When cubic germanium(IV) nitride (Ge$_3$N$_4$) (I$\bar{4}$3d, No. 220) is calculated with PBE0@PBE, the theoretical minimum direct band gap is 4.081 eV.
We ran HSE06@PBE on monoclinic GeSi$_2$N$_4$ (P2$_1$/m, No. 11) (+3% biaxial strain parallel to (001)) and found that its theoretical minimum direct band gap is 5.070 eV.
We ran PBE0@PBE on a two-dimensional structure of Al$_3$Se$_2$S and found that its theoretical minimum direct band gap is 3.411 eV.
We ran MS2 on CsBaI3 (Pnma) (-2.25% uniaxial strain along [001], other dimensions held) and found that its theoretical minimum direct band gap is 4.120 eV.
We ran LDA on 3R-copper indium oxide and found that its theoretical minimum direct band gap is 0.527 eV.
We ran r2SCAN+D3(BJ) on InGaSeTe (P63mc) and found that its theoretical minimum direct band gap is 0.387 eV.
When tetragonal Sc$_2$InGaN$_4$ (I4/mmm, No. 139) (-1.5% biaxial strain parallel to (001)) is calculated with GGA-PBE (remark: doubtful: the gap is so narrow that the bands may be crossed or inverted), the theoretical minimum direct band gap is 0.739 eV.
We ran HSEsol on tetragonal NaAlTe$_2$ (I4/mcm, No. 140) (uniaxial strain ε = +4.5% along [100]) and found that its theoretical minimum direct band gap is 2.013 eV.
When rhombohedral Cd$_5$S$_2$SeTe$_2$ (R3m, No. 160) (uniaxial strain ε = -2.25% along [0001]) is calculated with r²SCAN, the theoretical minimum direct band gap is 0.538 eV.
When SnSiO4 (Cmmm) is calculated with PBE+D3, the theoretical minimum direct band gap is 1.450 eV.
When wurtzite cuprous iodide (uniaxial strain ε = +1.6% along [0001]) is calculated with B3LYP, the theoretical minimum direct band gap is 2.645 eV. Measurements on unstrained CuI (sphalerite, F-43m) find a band gap of 2.95 eV (298 K, direct).
We ran GW (G₀W₀@PBE) on trigonal ordered MgS$_{0.5}$Se$_{0.5}$ (P3m1, No. 156) (ε = +2% along [0001], all other strain components zero) and found that its theoretical minimum direct band gap is 4.269 eV.
When orthorhombic TaNbO$_5$ (Pmm2, No. 25) is calculated with GLLB-SC, the theoretical minimum direct band gap is 4.807 eV.
We ran GW (G₀W₀@PBE) on Li3Sb (Fm-3m) and found that its theoretical minimum direct band gap is 3.055 eV. Experimentally, Li3Sb (Fm-3m) has a smallest direct gap of 3.1 eV (film, optical).
When monoclinic SnGe$_2$SiO$_8$ (C2, No. 5) is calculated with r²SCAN, the theoretical minimum direct band gap is 3.540 eV.
When trigonal ordered Sn$_{0.25}$Si$_{0.75}$C (P3m1, No. 156) (+2.25% equibiaxial strain in (0001), other strain components zero) is calculated with GGA-PBE, the theoretical minimum direct band gap is 2.652 eV.
We ran PBE0 on monoclinic ZrSi$_2$N$_4$ (Pm, No. 6) (uniaxial strain ε = +2% along [100]) and found that its theoretical minimum direct band gap is 4.176 eV.
When rhombohedral ordered Mg$_{0.5}$Cd$_{0.5}$S (R$\bar{3}$m, No. 166) (uniaxial strain ε = -2.4% along [11$\bar{2}$0]) is calculated with GLLB-SC, the theoretical minimum direct band gap is 2.931 eV.
We ran LAK on tetragonal MgPbO$_2$ (P4/nmm, No. 129) (uniaxial strain ε = -0.8% along [001]) and found that its theoretical minimum direct band gap is 2.221 eV.
When h-boron nitride (P6$_3$/mmc, No. 194) (ε = -3% along [1$\bar{1}$00], all other strain components zero) is calculated with GW (G₀W₀@PBE), the theoretical minimum direct band gap is 5.284 eV. As measured, BN (hexagonal layered, P63/mmc) has a smallest direct gap of 6.36 eV (film, 300 K, photocurrent excitation spectroscopy).
We ran HSEsol on rhombohedral ScGaO$_3$ (R32, No. 155) and found that its theoretical minimum direct band gap is 5.684 eV.
When a two-dimensional structure of arsenous chloride (AsCl$_3$) is calculated with GGA-PBEsol, the theoretical minimum direct band gap is 3.171 eV.
When rock-salt caesium fluoride (pressurized to 3 GPa) is calculated with r²SCAN, the theoretical minimum direct band gap is 6.059 eV.